Computed values

* Bi1 Sb3 Se4 Te2, ultrathin sheet: DFT-PBEsol (remark: doubtful) electron affinity 5.0 eV
* monoclinic titanium trisulfide (TiS$_3$) (space group P2$_1$/m, no. 11), ultrathin sheet, 1 layer: DFT-HSE06 calculated smallest direct gap 1.141 eV; vs experiment: bulk TiS3 (P21/m): band gap 1.3 eV
* tetragonal mercury aluminum sulfide (HgAl$_2$S$_4$) (space group I4$_1$/amd, no. 141), thallium substituting for mercury, 1 in 4: MS2 (remark: doubtful) net spin moment of the cell 0.215 μB, largest spin moment on one atom 0.054 μB
* La3YZr4O14 (space group R-3m): PW91 (remark: doubtful) hole mass (harmonic mean over directions) 0.856 m_e
* monoclinic Ge1 Si10 Sn1 (space group Pm, no. 6): DFT-r2SCAN volume 21 Å³/atom
* monoclinic GaAlO3 (space group C2/m), neutral O vacancy (next to 1 Al and 3 Ga), 30-atom cell, from the pure elements: optB88-vdW (remark: doubtful: it includes the strain energy of another functional's geometry) defect formation energy 6.2 eV
* trigonal Ge2 Si3 Sn1 (space group P3m1, no. 156), arsenic substituting for germanium (next to 4 Si), under +1% of biaxial strain in the (0001) plane (on the ordered crystal's own axes), 1 in 8: WC (remark: doubtful) net spin moment of the cell 0.000 μB, largest spin moment on one atom 0.000 μB
* rhombohedral Bi1 Sb1 Se2 Te1 (space group R3m, no. 160), ultrathin sheet, 1 layer: r2SCAN+rVV10 calculated band gap 1.1 eV; vs experiment: bulk Bi1 Sb1 Se2 Te1 (tetradymite solid solution, R-3m): band gap 0.3 eV (77 K, scanning tunneling spectroscopy)
* orthorhombic hafnium titanium nitride (HfTi$_2$N$_3$) (space group Immm, no. 71), (010) slab, 8.7 Å film: DFT-PBE work function 2.6 eV
* rhombohedral As1 K4 P1 Zn1 (space group R3m, no. 160), neutral zinc vacancy, 28-atom cell: DFT-r2SCAN mean outward shift of the defect site's first shell of neighbours -0.974 Å, largest shift of a host atom 1.673 Å
* rock-salt hafnium nitride (space group Fm$\bar{3}$m, no. 225), (110) slab, 7.9 Å film: DFT-PBEsol density of states within about 0.2 eV of the Fermi level 0.578 states/eV per atom
* B2NP (space group R3m), (11-20) surface, 5.8 Å film: optB88-vdW (remark: doubtful: it includes the strain energy of another functional's geometry) surface energy 0.1 J/m2